NbMo2CrN2 (space group P4mm), +1% biaxial strain in the (001) plane; r2SCAN meta-GGA (remark: doubtful); average volume per atom: 12.2 A^3/atom
Au3Mn2Pt3 (space group Pmmm, #47); SOGGA11; heat of formation: -0.28 eV per atom
FePd (space group R-3m); DFT-LDA; magnetization M: 1.53 Bohr magnetons per atom; vs experiment: FePd (disordered fcc, Fm-3m): saturation moment per atom = 1.5 μB (298 K, atomically disordered)
GeO8Si3 (space group P2/m, #10); DFT-LDA; electron effective mass m*: 0.48 m_0
IO6ScSn (space group P312, #149); MS-B86bl (remark: doubtful); reciprocal of the direction-averaged inverse hole effective mass: 1.431 m_0
HfTaSi2C4 (space group P3m1); r2SCAN-L; reflectance (589 nm): 29.42 %; real part of the complex refractive index at 589 nm: 3.122; k at 589 nm: 0.839; real part of the complex refractive index at 193 nm: 2.470; k at 193 nm: 2.333
CoFe3Pt2 (space group C2/m, #12); r2SCAN meta-GGA; B0: 200 GPa
Al3Ni2Ru4SiTi2 (space group I4mm, #107), (001) biaxial strain, ε∥ = -3%, ε⊥ = 0; DFT (PBEsol); mean density of states in a window of roughly ±0.4 eV centred on EF: 0.414 states/eV per atom; elastic strain energy: 41.16 meV per atom; average in-plane stress (tensile positive): -17.64 GPa
BiFe2NSbSr2 (space group Cm, #8); PET-OMat-S (machine-learned potential); heat of formation: -0.46 eV per atom
Ag5Pd4 (space group C2/m, #12), -1.5% isotropic strain within the (001) plane; MS0; mean density of states in a window of roughly ±0.2 eV centred on EF: 0.366 states/eV per atom
C16H11BrO (space group P2_1/c, #14), under 2 GPa pressure; r2SCAN+D3(BJ)-ATM; average volume per atom: 9.2 A^3/atom; vs experiment: C16H11BrO (P21/c) at ambient pressure: volume = 10.64 Å³/atom (153 K, diffraction)
Ta2W3Sn (space group Cmmm); DFT-LDA (remark: doubtful: it includes the strain energy of another functional's geometry); heat of formation: 0.13 eV per atom
AlN2Ti7 (space group Fm-3m, #225); MACE-MPA-0 (machine-learned potential); average volume per atom: 14.2 A^3/atom
GeS7Sb4 (space group P-3m1, #164); DFT-LDA; electron effective mass m*: 0.21 m_0
PtYb (space group Pm-3m, #221); PET-OMat-S (machine-learned potential); average volume per atom: 20.2 A^3/atom; vs experiment: PtYb (Pnma): volume = 20.63 Å³/atom (diffraction)
NiTaTi2 (space group Ama2, #40); SevenNet-0 (machine-learned potential); B0: 155 GPa
NbTe4 (niobium tetratelluride) (space group P4/mcc, #124), -0.75% isotropic strain within the (100) plane; PBEsol+DMFT; largest screened d-shell local moment in the paramagnetic phase: 0.044 μB; maximum short-time (τ = 0) d-shell moment: 1.740 μB; ratio of the quasiparticle effective mass to the band mass: 1.056
BiSTe (space group C2/m, #12), -1% isotropic strain within the (001) plane; HSE06 hybrid DFT; theoretical E_gap: 0.00 eV
BaO5PbZr (space group C2/c, #15); r2SCAN meta-GGA; strong-absorption onset (α = 10 μm⁻¹): 2.599 eV; reflectance (589 nm): 18.10 %; real part of the complex refractive index at 589 nm: 2.474; real part of the complex refractive index at 193 nm: 2.140; k at 193 nm: 1.124
S7SnZn6 (space group R3m, #160); r2SCAN meta-GGA; D_calc: 4.156 g/cc; ⟨dNN⟩: 2.356 Å; length of lattice vector a: 3.825 Å; lattice constant c: 69.58 Å; ⟨d⟩ from the Sn site to its 4 NNs: 2.779 Å
Ag2GeO4Sr (space group I222, #23); TPSS; mean density of states in a window of roughly ±0.2 eV centred on EF: 0.039 states/eV per atom
IrTi7 (space group Fmmm); DFT (PBEsol); mean density of states in a window of roughly ±0.2 eV centred on EF: 1.747 states/eV per atom; structural energy difference relative to the Fm-3m form: -39.16 meV per atom
MnAu (space group P4/mmm), on the lattice of MnPd; HSE06 hybrid DFT; theoretical E_gap: 0.00 eV; vs experiment: unstrained MnAu (phase not stated): band gap = 0 eV (metallic, no gap)
Br6OsTl (space group R-3m, #166), -0.75% strain applied along the [11-20] axis; r2SCAN meta-GGA (remark: doubtful); electron effective mass m*: 2.07 m_0
PbS2O8 (space group C2/m); rev-vdW-DF2; median energy of optical transitions: 3.010 eV
CsScS2 (space group P63/mmc), at 1 GPa; HSE06 hybrid DFT; electron effective mass m*: 0.51 m_0
tetrataenite (FeNi); DFT (PBEsol); heat of formation: -0.05 eV per atom
C17H13F3O5S (space group P-1), at 0.5 GPa; CHGNet 0.3.0+D3(BJ) (machine-learned potential) (remark: without LO-TO splitting); highest phonon wavenumber at q = 0 (without LO–TO splitting): 3203 cm-1
Al3CoNi (space group Imm2, #44), -0.5% isotropic strain within the (100) plane; DFT-LDA; mean density of states in a window of roughly ±0.2 eV centred on EF: 0.615 states/eV per atom
AgAuH6Rb2 (space group I4/mmm, #139); DFT (PBEsol); reciprocal of the direction-averaged inverse hole effective mass: 0.292 m_0
YbOCl (ytterbium oxychloride) (space group R-3m, #166), -3% strain applied along the [11-20] axis; HSE06+D3; lattice constant c: 28.16 Å; D_calc: 6.896 g/cc; ⟨dNN⟩: 2.351 Å; distance from chlorine to the closest atom in its first coordination shell: 2.704 Å; distance from chlorine to the furthest atom in its first coordination sphere: 2.759 Å; mean ε_trans: 0.964 %; vs experiment: unstrained YbOCl (R-3m): a = 3.725, c = 27.84 Å (powder, X-ray diffraction)
S4SnTa2Te2 (space group P3m1, #156); DFT-LDA; theoretical E_gap: 0.00 eV